| Formula | Space group | System | measured | Theory | Remark | Result |
|---|---|---|---|---|---|---|
| MgO | Fm-3m | point defect Na_Mg, 1 in 16 | undoped MgO (rocksalt, Fm-3m): band gap 7.5 eV (approximate value) | HSE06 | - | calculated widest gap near the Fermi level 6.425 eV; calculated gap between filled and empty levels 0.000 eV |
| In₂Ga₂SnO₈ | C2/m | point defect In_Ga[0], 39-atom cell | - | r²SCAN+rVV10 | - | calculated widest gap near the Fermi level 2.244 eV; calculated gap between filled and empty levels 2.244 eV |
| LiH₃Se₂O₆ | Pc | - | optical gap 4.9 eV (single crystal, 298 K, approximate value, optical absorption edge) | r²SCAN0 | - | calculated widest gap near the Fermi level 7.022 eV; calculated gap between filled and empty levels 7.022 eV |
| chalcopyrite ZnSiP₂ | - | - | band gap 2.1 eV (chalcopyrite, earlier experiments on single crystals) | r²SCAN0 | - | calculated widest gap near the Fermi level 2.815 eV; calculated gap between filled and empty levels 2.815 eV |
| NaRhSe₂ | R3m | - | - | HSE06 | - | calculated widest gap near the Fermi level 1.467 eV; calculated gap between filled and empty levels 1.467 eV |
| ScInO₃ | R3 | point defect P_O (site 2 of 2), 1 in 24 | - | HSE06 | doubtful: the cell isn't fully relaxed | calculated widest gap near the Fermi level 1.532 eV; calculated gap between filled and empty levels 1.532 eV; net spin moment of the cell 1 μB; largest spin moment on one atom 0.445 μB |
| calcite-type FeBO₃ | - | - | ordered moment 4.7 μB (for Fe, at 77 K) | HSE06 | - | calculated widest gap near the Fermi level 3.535 eV; calculated gap between filled and empty levels 3.535 eV; largest spin moment on one atom 4.250 μB |
| Ga₂SeS | - | point defect Se_Ga[0] (next to 1 Ga, 1 S and 2 Se) in a sheet, 32-atom cell | - | HSE06 | doubtful | calculated widest gap near the Fermi level 1.083 eV |
| AgC2N3 | Pnma | As substituting for C (site 2 of 2), 1 in 16 | - | DD-PBE0 | doubtful | calculated widest gap near the Fermi level 2.439 eV |
| 3R-ScCuO₂ | - | point defect Ag_Cu, 1 in 7 | undoped ScCuO2 (3-layer polytype, R-3m): optical gap 3.88 eV (powder, UV-vis absorption spectra) | vdW-DF2 | - | calculated widest gap near the Fermi level 2.512 eV; calculated gap between filled and empty levels 2.512 eV |
| artroeite (H₂PbAlO₂F₃) | - | - | - | HSE06 | - | calculated widest gap near the Fermi level 5.878 eV; calculated gap between filled and empty levels 5.878 eV |
| 1T-PtS₂ | P-3m1 | point defect Nb_Pt, 1 in 9 | undoped PtS2 (P-3m1): band gap 0.95 eV (layer-type structure) | LDA | - | calculated widest gap near the Fermi level 0.466 eV; calculated gap between filled and empty levels 0.000 eV |
| ZnSiO3 | Ibam | Sn substituting for Si, 12.5% Sn | - | M06-SX | - | calculated widest gap near the Fermi level 5.208 eV; calculated gap between filled and empty levels 5.208 eV |
| Tl3Cu3Ta2S8 | P1 | - | - | DD-RSH-CAM | - | calculated widest gap near the Fermi level 3.163 eV; calculated gap between filled and empty levels 3.163 eV |
| wurtzite InAs | - | point defect Al_In, 12.5% Al | InAs (wurtzite, P63mc): band gap 0.48 eV (nanostructure, 10 K, polarized photocurrent spectroscopy) | CAM-B3LYP | - | calculated widest gap near the Fermi level 2.950 eV; calculated gap between filled and empty levels 2.950 eV |
| Cs2PoCl2Br4 | I4/mmm | Te substituting for Po, 1 in 4 | - | r²SCAN | - | calculated widest gap near the Fermi level 2.590 eV; calculated gap between filled and empty levels 2.590 eV |
| B₆P₃AsSb₂ | Cm | point defect As_B[0] (next to 1 P), 36-atom cell | - | r²SCAN | - | calculated widest gap near the Fermi level 0.222 eV; calculated gap between filled and empty levels 0.000 eV |
| 3R beta-CuCNS | R3m | Mn substituting for Cu, 1 in 8 | CuCNS (β, R3m): optical gap 3.6 eV (p-type, absorption edge at 345 nm, diffuse reflectance) | r²SCAN | - | calculated widest gap near the Fermi level 1.583 eV; calculated gap between filled and empty levels 0.000 eV |
| Mg₂Cd₃S₄Se | R3m | point defect Mn_Cd (site 3 of 3), 8.33% Mn | - | r²SCAN | - | calculated widest gap near the Fermi level 1.694 eV; calculated gap between filled and empty levels 1.694 eV |
| K₃NiO₂ | P4₂/mnm | - | - | r²SCAN+rVV10 | - | calculated widest gap near the Fermi level 0.832 eV; calculated gap between filled and empty levels 0.832 eV |
| Na₂TlInS₄ | P2/m | point defect Cd_Tl, 1 in 4 | - | WC | - | calculated widest gap near the Fermi level 0.772 eV; calculated gap between filled and empty levels 0.000 eV |
| hexagonal LiO | - | point defect Pb_Li (site 1 of 2), 1 in 36 | undoped LiO (P63/mmc): optical gap 3.0 eV (powder, 295 K, UV/Vis diffuse reflectance) | OFR2 | - | calculated widest gap near the Fermi level 1.529 eV; calculated gap between filled and empty levels 0.000 eV |
| CsRbNa₂Se₂ | P4mm | - | - | HSE06 | - | calculated widest gap near the Fermi level 2.886 eV; calculated gap between filled and empty levels 2.886 eV |
| BaSr₂Ti₃O₉ | P-3m1 | point defect V_O[0] (site 1 of 2), 30-atom cell | - | HSE03 | doubtful: the moment doesn't fit the electron count, so bands are partly filled on this k-mesh | calculated widest gap near the Fermi level 2.098 eV; calculated gap between filled and empty levels 0.000 eV; net spin moment of the cell 1.549 μB; largest spin moment on one atom 0.189 μB |
| Sr2Bi2O7 | Imma | Ba substituting for Sr (site 1 of 2), 1 in 8 | - | HSE06 | - | calculated widest gap near the Fermi level 1.653 eV; calculated gap between filled and empty levels 1.653 eV |
| In₅P₂AsSb₂ | Cm | point defect V_In[0] (next to 2 As and 2 P), 30-atom cell | - | HSE06 | - | calculated widest gap near the Fermi level 0.427 eV; calculated gap between filled and empty levels 0.000 eV |
| InAl₃P₃Sb | Pmm2 | point defect Sn_In, 1 in 4 | - | r²SCAN | - | calculated widest gap near the Fermi level 0.932 eV; calculated gap between filled and empty levels 0.000 eV |
| CaGe2O5 | Pbam | V substituting for Ge (6-fold site), 1 in 8 | - | HSE06 | doubtful | calculated widest gap near the Fermi level 3.539 eV |
| TeO3 | R-3c | Ir substituting for Te, 1 in 8 | undoped TeO3 (VF3-type rhombohedral (phase I, beta-TeO3), R-3c): band gap 3.25 eV (powder) | r²SCAN | - | calculated widest gap near the Fermi level 0.637 eV; calculated gap between filled and empty levels 0.637 eV |
| BaCu4Se3 | Cmcm | As substituting for Se (6-fold site), 1 in 12 | - | HSE06 | - | calculated widest gap near the Fermi level 0.246 eV; calculated gap between filled and empty levels 0.000 eV |
| Cu₄In₃AlO₈ | P-3m1 | - | - | HSE06 | - | calculated widest gap near the Fermi level 1.843 eV; calculated gap between filled and empty levels 1.843 eV |
| Bi2SiO5 | Cmc21 | - | - | r²SCAN-L | - | calculated widest gap near the Fermi level 3.095 eV; calculated gap between filled and empty levels 3.095 eV |